Simulation summary

formula & symmetry & system & functional & volume [Å³/atom] & expt. \\
\hline
NbNi4Pd2Zn & P-4m2 & - & MACE-MPA-0 (machine-learned potential) & 13.1 & - \\
Cr2Al & P-3m1 & magnetic configuration: parallel & DFT-LDA & 11.7 & - \\
RbKCu2C4 & P-4m2 & at 6 GPa & DFT (PBEsol) & 18.2 & - \\
Ba2PtCu & P21/m & - & PET-OMAD-S (machine-learned potential) & 29.0 & - \\
Ti3Ga & I4/mmm & - & DFT (PBEsol) & 15.7 & Ti3Ga (P63/mmc): volume 16.54 Å³/atom (diffraction) \\
Mg4Mo3WN8 & Imm2 & under biaxial strain of -1% in the (001) plane & r2SCAN meta-GGA & 9.5 & - \\
ordered In0.75Ga0.25As & I4/mmm & under biaxial strain of +1.6% in the (001) plane & DFT (PBEsol) & 22.3 & - \\
Zr4Ag3Au5 & I4mm & - & DFT (PBEsol) & 18.6 & - \\